Computed values

Within r2SCAN+rVV10, HfMoSn$_{2}$Se$_{8}$ (C2/m) (under biaxial strain of -0.75% in the (010) plane) is found to have an atomic volume of 25 Å^3/atom. Within DFT-PBEsol, ZrTaV$_{2}$O$_{6}$ (R3) is found to have an atomic volume of 11 Å^3/atom. SrTi$_{2}$HfO$_{6}$ (P4/mmm) (at p = 4 GPa) was studied in DFT (LDA), where its atomic volume equals 11 Å^3/atom. LaY3Ag2 (P4/mmm) was studied in PBEsol+SOC, where its atomic volume equals 26 Å^3/atom. In experiments on KNbO3 (P4mm), the volume is 12.98 Å³/atom (diffraction). KNbO3 (Pm-3m) was studied in vdW-DF-C09, where its atomic volume equals 13 Å^3/atom. In$_{3}$Ga$_{3}$P$_{2}$As$_{4}$ (P3m1) (under biaxial strain of +1.6% in the (11$\bar{2}$0) plane) was studied in SG4, where its atomic volume equals 25 Å^3/atom. Within PET-OMat-S (machine-learned potential), CoRhAg$_{14}$ (Cmmm) is found to have an atomic volume of 17 Å^3/atom. Within DFT-PBEsol, Ba$_{3}$Bi$_{4}$O$_{9}$ (R32) is found to have an atomic volume of 19 Å^3/atom.